stibnite-type Bi2S3: calculated and measured properties

### Longitudinal speed of sound
| source | value | notes |
|---|---|---|
| lab | 2.864 km/s | - |
| r²SCAN+rVV10 | 3.01 km/s | calculated |

### Density
| source | value | notes |
|---|---|---|
| lab | 6.78 g/cm³ | bismuthinite |
| lab | 6.7 g/cm³ | - |
| lab | 6.81 g/cm³ | orthorhombic |
| r2SCAN meta-GGA | 6.55 g/cm³ | calculated |
| PBE+D3(BJ) | 7.032 g/cm³ | calculated |
| DFT (PBEsol) | 7.038 g/cm³ | calculated |
| rev-vdW-DF2 | 6.32 g/cm³ | calculated |
| vdW-DF-cx | 7.02 g/cm³ | calculated |
| optB88-vdW | 6.67 g/cm³ | calculated |
| DFT (PBE) | 6.41 g/cm³ | calculated |
| HSE06+D3 | 6.804 g/cm³ | calculated |
| r²SCAN+rVV10 | 6.81 g/cm³ | calculated |
| r²SCAN+D4 | 6.75 g/cm³ | calculated |
| r²SCAN+D3(BJ) | 6.824 g/cm³ | calculated |

### Electronic dielectric constant
| source | value | notes |
|---|---|---|
| lab | 10.9 | orthorhombic |
| revPBE+D3 | 15.4 | calculated |
| r²SCAN+D3 | 11.8 | calculated |
| r²SCAN shifted to the HSE06 gap + SOC | 13.1 | calculated |
| DFT (PBEsol) | 15.26 | calculated |
| DFT-LDA | 16.5 | calculated |
| r²SCAN+rVV10 with independent particles and G0W0's gap, on the r²SCAN+rVV10 structure | 11.7 | calculated |
| DFT (PBE) | 12.2 | calculated |
| PBE0 | 9.73 | calculated |
| r²SCAN, on the r²SCAN+rVV10 structure | 11.9 | calculated |
| r²SCAN and r²SCAN+rVV10 | 11.9 | calculated |
| r²SCAN+rVV10 with independent particles and r²SCAN+rVV10's gap, on the r²SCAN+rVV10 structure | 12.8 | calculated |
| r2SCAN meta-GGA | 11.86 | calculated |
| HSE06 hybrid DFT | 10 | calculated |
| r²SCAN+rVV10 | 11.9 | calculated |